Crystal; Symmetry; System; Functional; Result; measured
orthorhombic Ir3Pt9Al4; Amm2; -; SevenNet-l3i5 (machine-learned potential); "shear modulus (Hill average) 73.78 GPa; Young's modulus (Hill average) 200.7 GPa; Poisson's ratio (Hill average) 0.360; longitudinal speed of sound in a polycrystal 4.451 km/s; transverse speed of sound in a polycrystal 2.082 km/s; elastic Debye temperature 283.7 K"; -
trigonal GaSF; P3m1; -; AK13; mean electron mass 0.40 m_e; -
C20H8I2Mn2O8S2; P-1; -; rVV10; energy of formation -0.42 eV/atom; -
tetragonal La2CoNiC; P4/mmm; -; hybrid DFT (HSE06); theoretical band gap 0.00 eV; -
hexagonal LiSr2AgP2; P-6m2; in the LiBa2AgP2 lattice; LC-ωPBE; theoretical smallest direct gap 5.310 eV; -
tetragonal ordered Si0.5Ge0.5O2; I-4; shear strain of +3.6% between the [100] and [001] directions; DFT (r2SCAN); mean electron mass 0.54 m_e; -
monoclinic Hf6CN5; C2/m; -; DFT (LDA); theoretical band gap 0.00 eV; -
XeF2; I4/mmm; at 8 GPa; MACE-MPA-0+D3(BJ) (machine-learned potential); volume 17.3 Å³/atom; -
tetragonal Cu2ZnSnS4; I-4; -1.2% uniaxial deformation along [110]; revM06; theoretical smallest direct gap 3.207 eV; -
trigonal H2Pb2O3; P-3m1; -; r²SCAN+rVV10; theoretical band gap 0.87 eV; -
rhombohedral Ag7Zr6F31; R-3; -0.5% uniaxial deformation along [11-20]; r²SCAN+rVV10+SOC; theoretical band gap 3.13 eV; -
Cu5AgP; P4/mmm; -; PET-OMat-S (machine-learned potential); lowest optical phonon at the zone centre (negative if imaginary) 92.23 cm⁻¹; -
trigonal BAl2N2As; P3m1; -; SevenNet-0 (machine-learned potential); energy of formation -0.82 eV/atom; -
monoclinic ZnN6; C2; -1% (001) biaxial strain; DFT (r2SCAN); theoretical band gap 3.78 eV; -
1T-NbSe2; P-3m1; -; rVV10; volume 22.7 Å³/atom; NbSe2 (P-6m2): volume = 22.24 Å³/atom (diffraction)
monoclinic ZrTa6C7; C2/m; +3% (001) biaxial strain; DFT (r2SCAN); "density of states within about 0.4 eV of the Fermi level 0.300 states/eV per atom; energy relative to the unstrained cell 39.28 meV/atom; mean in-plane stress, positive in tension 17.69 GPa"; -
tetragonal Hf2CoIn; P4/mmm; -; PET-OMat-S (machine-learned potential); bulk modulus 110 GPa; -
tetragonal ordered Ta0.4Nb0.6; I4/mmm; -; hybrid DFT (HSE06); energy of formation 0.00 eV/atom; -
rhombohedral LaCuO3; R-3c; -0.5% (0001) biaxial strain; MACE-MPA-0 (machine-learned potential); "energy relative to the unstrained cell 0.477 meV/atom; mean in-plane stress, positive in tension -1.295 GPa"; -
monoclinic Cd5SnS5Se; Cm; in the Cd5ZnS5Se lattice; HSE06@PBE; theoretical smallest direct gap 2.358 eV; -
HfCrRuAl; F-43m; +0.8% biaxial strain in the (111) plane; SevenNet-0 (machine-learned potential); "energy relative to the unstrained cell 1.300 meV/atom; mean in-plane stress, positive in tension 1.727 GPa"; -
rhombohedral Ba2IrAu; R3m; -; DFT-PBEsol; energy of formation -0.22 eV/atom; -
tetragonal ordered K0.6Na0.4Br; I4/mmm; -; DFT-PBEsol; hole mass (harmonic mean over directions) 1.301 m_e; -
trigonal TiTaNbMo6; P312; -; MACE-MPA-0 (machine-learned potential); volume 16.3 Å³/atom; -